Simulation summary

formula & symmetry & case & experiment & functional & remark & result \\
\hline
Ge3Si3N8 & R3 & +1% biaxial strain in the (0001) plane & - & MACE-MPA-0 (machine-learned potential) & - & energy difference ΔE with respect to the unstrained lattice 3.154 meV/atom; average of the two in-plane principal stresses (tension taken as positive) 4.599 GPa \\
WMoS3Se & P3m1 & -1.6% biaxial strain in the (0001) plane & - & PBE+D3(BJ) & - & unit-cell parameter a 3.131 Å; lattice parameter c 12.32 Å; D_calc 7.220 g/cc; average nearest-neighbor distance 2.416 Å; shortest Se–neighbor distance in the first coordination shell 2.520 Å; longest Se bond length in the first coordination shell 2.520 Å \\
Co4GeSi3 & R3 & - & - & GFN1-xTB (tight binding) & - & atomic volume 12 Å³/atom \\
MgPbGe2N4 & Cm & at 8 gigapascals & - & rev-vdW-DF2 & doubtful & hole effective mass mh* harmonically averaged over directions 0.909 m₀ \\
Ru2Pt & C2/m & +2.25% shear strain between [001] and [010] & - & MACE-MPA-0 (machine-learned potential) & - & energy difference ΔE with respect to the unstrained lattice 3.721 meV/atom; shear stress component 3.684 GPa \\
Pb2TiSnO6 & I4mm & +1.6% biaxial strain in the (001) plane & - & DFT-PBEsol & - & atomic volume 13 Å³/atom \\
SrAl2HfO6 & Imm2 & uniaxial strain ∥ [100]: -4.5% & - & DFT-PBE & - & energy difference ΔE with respect to the unstrained lattice 18.73 meV/atom; longitudinal stress in uniaxial tension (+) or compression (−) -12.66 GPa \\
Ga6Se7 & P2_1/m & at 8 gigapascals & - & DFT-PBEsol & - & atomic volume 19 Å³/atom \\
anatase-type SnO2 & I41/amd & at 9 GPa & SnO2 (phase not stated) at ambient pressure: band gap 3.6 eV (macroscopic bulk) & GW (G₀W₀@PBE) & - & theoretical VBM–CBM gap 3.8 eV \\
rock-salt RbCl & Fm-3m & - & formation enthalpy -435.4 kJ/mol (B1, 298.15 K) & PBE+D3 & - & formation enthalpy -2.2 eV atom⁻¹ \\
Sn2InTaO6 & P4/mmm & - & - & DFT-PBE & without LO-TO splitting & highest-frequency Γ mode without LO–TO splitting 739 cm-1 \\
KAgBr2 & P-3m1 & - & - & PET-OMAD-S (machine-learned potential) & - & formation enthalpy -1.1 eV atom⁻¹ \\
A-lanthana & - & -4.5% isotropic strain within the (11-20) plane & - & DFT-PBEsol & - & CBM effective mass 1.11 m₀ \\
Na3AgS2 & Ibam & +1% isotropic strain within the (001) plane & - & RPBE & doubtful & hole effective mass mh* harmonically averaged over directions 1.488 m₀ \\
Ca6SiGeO2 & Imm2 & - & Ca6SiGeO2 (alloy, Pnma): band gap 0.84 eV (diffuse reflectance) & HSE06@PBE & - & theoretical direct band gap 0.817 eV \\
V2Mo4FeNi6 & R-3m & - & - & DFT-PBE & - & theoretical k-mesh bandgap (can be wider than the actual bandgap, values under 0.1 eV given as 0) 0.00 eV \\
Ag3Ni2In & P-6m2 & +2% isotropic strain within the (0001) plane & - & DFT-r2SCAN & - & ε⊥ (normal to the (0001) plane) -1.808 % \\
CdZnSeTe & R3m & - & - & MACE-MPA-0+D3(BJ) (machine-learned potential) & - & formation enthalpy -0.4 eV atom⁻¹ \\
CuInSSe & I2_12_12_1 & -1.5% isotropic strain within the (001) plane & - & DFT (LDA) & - & energy difference ΔE with respect to the unstrained lattice 2.400 meV/atom; average of the two in-plane principal stresses (tension taken as positive) -1.146 GPa \\
Bi6Te5Se & P3m1 & uniaxial strain ∥ [1-100]: +2% & - & PET-OMAD-S+D3(BJ) (machine-learned potential) & - & atomic volume 31 Å³/atom \\
YAgTi2O6 & Pmn2_1 & - & - & DFT-r2SCAN & - & D_calc 5.735 g/cc; average nearest-neighbor distance 1.993 Å; unit-cell parameter a 7.631 Å; lattice parameter b 5.539 Å; lattice parameter c 5.323 Å; mean bond length between the Ag site and its 3 nearest neighbours 2.369 Å \\
AlB3N3As & Pmm2 & on the lattice of AlB3N3P & - & DFT-HSE06 & - & theoretical VBM–CBM gap 1.6 eV \\
FeGa3 (iron trigallide) & P4_2/mnm & - & - & vdW-DF-cx & doubtful & CBM effective mass 0.99 m₀ \\
sellaite (magnesium fluoride) & - & - & optical gap 11.8 eV (single crystal) & GW (G₀W₀@PBE) & - & theoretical VBM–CBM gap 11.1 eV \\